Computed values

Crystal & Symmetry & System & Functional & Remark & Result & experiment \\
\hline
titanium oxide (Ti$_{3}$O) & Cmmm & - & HSEsol & - & theoretical band gap 0.0 eV & - \\
intermetallic Ni$_{2}$CuAl$_{3}$ & Cmmm & at 10 gigapascals & HISS & - & density of states within about 0.2 eV of the Fermi level 0.186 states/eV per atom & - \\
Ni2CuIn & P4/mmm & - & OFR2 & doubtful & mean Fermi velocity 3.903 10⁵ m/s & - \\
magnesium sulphide & P4$_{2}$/mnm & at 6 gigapascals & optB88-vdW & - & volume 17 Å³ per atom & MgS (Fm-3m) at ambient pressure: volume = 17.61 Å³/atom (diffraction) \\
KInP2S6 & Imm2 & - & LDA & - & formation energy -0.5 eV per atom & - \\
SnPbGe$_{4}$S$_{2}$Te$_{4}$ & Cm & -1.5% (001) biaxial strain & HSE06 & - & theoretical band gap 0.7 eV & - \\
intermetallic HfZrMo$_{2}$ & P4/mmm & - & HSE06 & - & volume 18 Å³ per atom & - \\
TlAlSSe & Pm & - & vdW-DF-cx & - & volume 27 Å³ per atom & - \\
Mg3Au4Sn & Im-3m & - & HSE06 & doubtful: it includes the strain energy of another functional's geometry & formation energy -0.4 eV per atom & - \\
In2Al2AsBi3 & P3m1 & - & r2SCAN & - & density 6.249 g/cm³; mean distance to the nearest neighbour 2.695 Å; lattice constant a 4.510 Å; lattice constant c 14.86 Å; mean distance from the Bi site to its 4 nearest neighbours 2.809 Å & - \\
intermetallic Mg$_{3}$Ca & Fm$\bar{3}$m & - & PET-OMAD-S (machine-learned potential) & - & volume 25 Å³ per atom & - \\
Ag2HgSiSeTe3 & Cm & - & MACE-MPA-0 (machine-learned potential) & - & lowest optical phonon at the zone centre (negative if imaginary) 20.95 cm⁻¹ & - \\